DFT results

According to PET-OMAD-S (machine-learned potential), CuIn3Sb2Te2 in P-4m2 has a c44 of 26.42 GPa, a νH of 0.312, a longitudinal sound velocity vl (polycrystalline) of 3.474 km/s, an isotropic aggregate VS of 1.815 km/s and a Debye temperature from elastic constants of 190.2 K.
According to DFT-PBEsol, famatinite-type In3GaAs4 in I-42m has an atomic volume of 26.8 A^3/atom.
According to GFN1-xTB (tight binding), NbW3SSe7 in P3m1 has an atomic volume of 18.3 A^3/atom.
According to DFT (r2SCAN), Au7Cu in Fmmm has a cell length a of 5.791 Å, a unit-cell parameter b of 8.137 Å, a unit-cell parameter c of 11.47 Å, a volumetric mass density of 17.73 g/cm3 and an average nearest-neighbour interatomic distance of 2.802 Å.
At the PET-OMat-S (machine-learned potential) level, MgCd2HgSTe3 in Pm shows an atomic volume of 33.3 A^3/atom.
According to AK13, Ca2HfTiO6 in P4/mcc (remark: doubtful) has a hole eff. mass (directional harmonic avg.) of 0.896 m_e.
At the PET-MAD-S 1.6 (machine-learned potential) level, indium monobismuthide in P4/nmm (+1.6% equibiaxial strain in (110)) (remark: doubtful: it relaxed to a cell whose proportions differ from the given one's by over 8%) shows an atomic volume of 32.3 A^3/atom. In the lab, unstrained InBi (P4/nmm) shows a volume of 29.88 Å³/atom (diffraction).
At the DFT (r2SCAN) level, Ba4Sn3Ge9 in Cm shows a cell length a of 11.54 Å, a unit-cell parameter b of 11.36 Å, a unit-cell parameter c of 8.603 Å, a volumetric mass density of 6.071 g/cm3, an average nearest-neighbour interatomic distance of 2.825 Å and a β (conventional cell) of 130.8 degrees.